r2SCAN+U predicts that BaYFe2O5 (Pmma) has a largest atomic magnetic moment of 3.73 Bohr magnetons, a magnetic polarization J of 0.00 T and an E(lowest non-FM order) − E(FM) of -169 meV per magnetic atom. In the lab, UAsS (P4/nmm) shows a saturation moment per atom of 0.39 μB (4.2 K, spontaneous moment from easy-axis magnetisation). PBE predicts that UAsS (P4/nmm) has a magnetic moment of 0.79 Bohr magnetons per atom. r²SCAN predicts that NaMn7O12 (Im-3) has a ρ of 5.13 g/cc, an energy above the lowest-energy combination of other phases of -3 meV/atom, a cohesive energy of 4.96 eV atom⁻¹ and a Fermi-level density of states of 0.20 per eV per atom. r2SCAN+rVV10 gives KHgBi (P4/nmm) a formation enthalpy of -0.32 eV atom⁻¹. r²SCAN gives FeBeB (Pnma) (no spin) a formation enthalpy of -0.19 eV atom⁻¹. r2SCAN+rVV10 with independent particles and HSE06's gap, where absorption reaches 1 per μm gives IrVO4 (P21) (gap: HSE06, wavelength: 589, thickness: 500) (remark: by direct transitions alone, 0.07 eV above the indirect gap) a photon energy at α = 1 × 10⁴ cm⁻¹ of 1.34 eV. r²SCAN gives LaNi4RhH6 (P3m1) a ρ of 7.38 g/cc, an energy above the lowest-energy combination of other phases of 126 meV/atom, a cohesive energy of 3.73 eV atom⁻¹ and a Fermi-level density of states of 0.35 per eV per atom. r²SCAN gives Ra2ThTiO6 (Fm-3m) a V/N of 15.9 Å³/atom. r²SCAN gives AgMnF5 (C2/c) a magnetic moment of 0.43 Bohr magnetons per atom. r²SCAN gives B2 FeCo (Pm-3m) a modulus of elasticity in shear of 119 GPa and a Young's modulus (Y) of 297 GPa. r²SCAN gives CsCu2F5 (C2/c) a maximum altermagnetic splitting ΔE_max of 0.23 eV, an average AM spin splitting of 0.049 eV and an energy of the lowest non-altermagnetic order relative to the lowest altermagnetic order of 5.8 meV per magnetic atom. r²SCAN gives Hf2Zr2In (I4/mmm) a V/N of 22.6 Å³/atom. In experiments on PbHfO3 (Pbam), the volume is 14.12 Å³/atom (diffraction). PBE gives PbHfO3 (Ima2) a V/N of 14.5 Å³/atom. r2SCAN+U+rVV10 predicts that K3Mo2Br3Cl6 (P1) has a formation enthalpy of -1.59 eV atom⁻¹. r²SCAN gives Li2NiSi3 (P63/mmc) (metal: Li) a reduction limit V_red (vs. Li) of 0.34 V, a gravimetric lithium storage capacity in the initial reduction step of 256 mAh/g, an oxidation potential vs. Li metal of 0.48 V and a gravimetric capacity from lithium released in the initial oxidation step of 171 mAh/g. PBEsol+DMFT at 600 K predicts that LiCoBO3 (P-1) (double counting: following, kelvin: 600) has a magnetic-ion contribution to the states at the poorer edge of the DMFT gap (0 if there is no gap or a wide band sets it) of 90 % and an average long-lived magnetic moment of the Co atoms from DMFT of 2.9 Bohr magnetons. r2SCAN+U gives NiMnTcO4 (Imma) a formation enthalpy of -1.70 eV atom⁻¹. r²SCAN gives NiCrO(PO4) (C2/c) a V/N of 10.6 Å³/atom. r²SCAN predicts that ZrNi2Cu (Pmmn) has a ρ of 8.49 g/cc, a cohesive energy of 5.04 eV atom⁻¹ and a Fermi-level density of states of 0.48 per eV per atom. r2SCAN with independent particles and G0W0's gap, at long wavelengths predicts that thorium nitride fluoride (R-3m) (gap: G0W0, wavelength: 589, thickness: 500) has a n(0) (IPA) of 2.17 and a Δn(ω→0) in the IPA of 0.084. r²SCAN gives Fe3Cr5S12 (P-3) a magnetic moment of 0.20 Bohr magnetons per atom. r²SCAN predicts that NaEuAu2 (Amm2) has a largest atomic magnetic moment of 6.84 Bohr magnetons, a magnetic polarization J of 0.82 T, an absolute spin polarisation at the Fermi level of 37 % and an E(lowest non-FM order) − E(FM) of 10 meV per magnetic atom. r2SCAN+U gives SmCrTeO6 (P-31c) a V/N of 12.7 Å³/atom. HSE06 predicts that sodium sulphide (P63/mmc) has a theoretical band gap Eg of 2.75 eV. In the lab, K2Ag2SnSe4 (P2/c) shows a volume of 27.74 Å³/atom (diffraction). PBE predicts that K2Ag2SnSe4 (P2/c) has a V/N of 29.3 Å³/atom. PBE gives InGaS3 (Cmc21) a V/N of 25.4 Å³/atom. PET-OMat, harmonic (on a structure that the potential relaxed and DFT didn't) gives SrCoTe2O6 (P21/c) a lowest Γ-point optical phonon frequency from a machine-learned potential (negative if imaginary) of -23 1/cm, a MLIP highest zone-center phonon frequency without the non-analytical correction of 699 1/cm, a phonon ω_min over cell-doubling q (ML potential, < 0 if imaginary) of -12 1/cm, a largest imaginary phonon frequency from a machine-learning potential (given as negative, 0 if none) of -23 1/cm and a MLIP maximum phonon frequency of 712 1/cm. diffusion Monte Carlo on cohesion (with LDA's fixed nodes) predicts that Ca5Si2N6 (Cm) has a cohesive energy E_coh from diffusion quantum Monte Carlo of 4.99 eV atom⁻¹. HSE06 predicts that barium hydride (Fm-3m) has a theoretical minimum vertical gap between the valence and conduction bands of 3.12 eV. r2SCAN+rVV10 gives CuZnPS4 (I-4) a V/N of 19.5 Å³/atom. r²SCAN predicts that CaCrF4 (I4/mcm) (remark: the magnetic order is undecided) has a largest atomic magnetic moment of 3.06 Bohr magnetons, a magnetic polarization J of 0.60 T and an E(lowest non-FM order) − E(FM) of 0.0 meV per magnetic atom. PBE predicts that NaEu2Cu2P3 (R-3m) has a ρ of 5.52 g/cc, an energy above the lowest-energy combination of other phases of 23 meV/atom, a cohesive energy of 3.58 eV atom⁻¹ and a Fermi-level density of states of 0.98 per eV per atom.